Simulation summary

According to PET-OMAD-S (machine-learned potential), Cs2K2Mg4SbAs3 (I4mm) (-1.5% biaxial strain in the (001) plane) has a total energy per atom referenced to zero strain of 1.871 meV/atom and a half-trace of the in-plane stress tensor (compression negative) of -0.672 GPa.
According to DFT-HSE06, AlWO$_4$ (C2/m) (-2% biaxial strain in the (001) plane) has a V/N of 10 Å^3/atom. Experimentally, unstrained AlWO4 (C2/m) has a volume of 9.78 Å³/atom (diffraction).
According to DFT-PBEsol, rhombohedral BiFeO3 (R3c) (-1% biaxial strain in the (0001) plane) has a lowest optical phonon frequency at Γ (imaginary shown as negative) of 93.19 cm-1.
According to PBEsol0, Ta$_2$AlLaO$_8$ (Cmmm) has a calculated band gap E$_g$ of 5.0 eV.